According to rev-vdW-DF2, Mg₄Pt₂PdAu in R3̄m (remark: doubtful: the cell isn't fully relaxed) has an electronic DOS in a window of about ±0.2 eV centered on the Fermi energy of 0.336 states/eV per atom.
At the MS-PBEl level, NiAs-type PtSn (+1.2% shear strain between [11-20] and [1-100]) shows a calculated E_gap of 0.00 eV. Measurements on unstrained PtSn (B8_1, P63/mmc) find a band gap of 0 eV (a metal, no gap).
According to LDA, AlB2-type chromium diboride (+3% biaxial strain in the (0001) plane, other dimensions held) has an atomic orbital magnetic moment (most magnetic element) of -0.015 μ_B, a strain energy per atom of 31.13 meV atom⁻¹ and a mean in-plane normal stress in the tension-positive convention of 22.33 GPa.
At the r²SCAN level, Ti4HfSiN2 in P-6m2 shows an electronic DOS in a window of about ±0.2 eV centered on the Fermi energy of 0.609 states/eV per atom.
At the mTASK level, rhombohedral bismuth iron oxide shows a maximum site-projected spin moment of 4.181 μ_B. In experiments on it, the ordered moment is 3.75 μB (R3c, for Fe).
At the PET-OMat-S (machine-learned potential) level, FePd₂Se₂ in Ibam (-2.4% uniaxial strain along [010]) shows an atomic volume of 16.0 Å^3/atom.
At the PET-OMat-S (machine-learned potential) level, Co3Ni7 in C2/m (remark: without LO-TO splitting) shows a highest phonon wavenumber at q = 0 (without LO–TO splitting) of 275 cm⁻¹.
According to r²SCAN, red copper oxide (Cu₂O) in Pn3̄m has a harmonic average of the effective mass of holes over crystal directions of 0.418 mₑ. When it is measured, the hole mass is 0.58 m_e (cyclotron resonance).
According to PBEsol, BaSrCuAsO in Cm has a vt (polycrystal) of 2.386 km/s and a ΘD (elastic) of 281.0 K.
According to optB88-vdW, ZrTaW2C4 in C2/m (at 4.5 GPa) has an electronic DOS in a window of about ±0.2 eV centered on the Fermi energy of 0.243 states/eV per atom.
At the r²SCAN+rVV10 level, rock-salt SnSe in Fm-3m shows an atomic volume of 26.9 Å^3/atom. When it is measured, the volume is 27.27 Å³/atom (diffraction).
According to TM, UGa₃ in P4/mmm (remark: not the ground state) has a magnetic moment of 0.00 μ_B/atom.
According to PBEsol, ε-Ag₃Sn in Pmmn has an atomic volume of 18.2 Å^3/atom. Experiment gives it a volume of 18.49 Å³/atom (diffraction).
At the PBEsol level, RhSn in Pnma (-1.2% biaxial strain in the (100) plane) shows an electronic DOS in a window of about ±0.2 eV centered on the Fermi energy of 0.462 states/eV per atom, a strain energy per atom of 2.466 meV atom⁻¹ and a mean in-plane normal stress in the tension-positive convention of -1.689 GPa.
At the HSE06 level, ScIrPdB₂ in I4̄m2 (on the lattice of ScIrCoB2) shows a calculated E_gap of 0.00 eV.
At the r²SCAN+D3(BJ) level, Bi₇SbSe₁₂ in Pm shows a calculated E_gap of 1.22 eV.
According to B1WC, chalcopyrite magnesium silicon diphosphide has a calculated minimum direct energy gap of 2.047 eV. Measurements on it find a band gap of 2.03 eV (chalcopyrite).
At the HSE06 level, K3OsS4 in I4/mmm (remark: doubtful: it includes the strain energy of another functional's geometry) shows an E_f of -0.54 eV/atom.
According to PET-OMat-S (machine-learned potential), lanthanum sulfofluoride (LaSF) in P6₃/mmc has an atomic volume of 19.8 Å^3/atom. Experimentally, LaSF (P4/nmm) has a volume of 18.96 Å³/atom (diffraction).
According to HSE06, Mo₈Ni in I4/mmm (remark: doubtful: it includes the strain energy of another functional's geometry) has an E_f of 0.16 eV/atom.
At the SevenNet-0 (machine-learned potential) level, Zr₆CSn in R3̄ shows a lowest optical phonon frequency at Γ (imaginary shown as negative) of 76.56 cm⁻¹.
According to SevenNet-0 (machine-learned potential), WMoIr₂Co₄ in Amm2 has a lowest optical phonon frequency at Γ (imaginary shown as negative) of 47.88 cm⁻¹.
According to LDA, CrNb2CN2 in P-3m1 has an electronic DOS in a window of about ±0.2 eV centered on the Fermi energy of 0.396 states/eV per atom, a spin polarisation in the vicinity of the Fermi level of -9.70 % and a maximum site-projected spin moment of 2.076 μ_B.
At the MACE-MPA-0 (machine-learned potential) level, MgNi₅ in P6̄2m shows a lowest optical phonon frequency at Γ (imaginary shown as negative) of 124.0 cm⁻¹.